DFT results

NiAs-type palladium monoantimonide by PET-OMAD-S (machine-learned potential) → V/N 20.2 Å³/atom [measured: volume 20.10 Å³/atom (diffraction)]
rock salt yttrium monosulphide (Fm3̄m), ε_biax = -0.8% in the (001) plane by DFT (r2SCAN) → V/N 20.8 Å³/atom [measured: unstrained YS (Fm-3m): volume 20.65 Å³/atom (diffraction)]
2H-stannic sulfide (P3̄m1) by PBEsol+D3 → V/N 21.7 Å³/atom
gamma-CuBr (F-43m) by DFT (PBE) → V/N 24.1 Å³/atom [measured: volume 23.03 Å³/atom (diffraction)]
rock-salt HfN (Fm-3m), at 20 GPa by PET-OMat-S (machine-learned potential) → V/N 10.9 Å³/atom [measured: HfN (Fm-3m) at ambient pressure: volume 11.53 Å³/atom (diffraction)]
O3-lithium cobalt dioxide, under 15 GPa pressure by DFT (r2SCAN) → V/N 7.4 Å³/atom [measured: LiCoO2 (R-3m) at ambient pressure: volume 8.04 Å³/atom (298 K, diffraction)]
RuRhNiAl3 (P4mm) by PET-OMAD-S (machine-learned potential) → V/N 12.7 Å³/atom
rhombohedral Ba₂N (dibarium nitride) (R3̄m), ε_biax = +1% in the (0001) plane by SevenNet-l3i5 (machine-learned potential) → V/N 36.5 Å³/atom [measured: unstrained Ba2N (R-3m): volume 35.03 Å³/atom (293 K, diffraction)]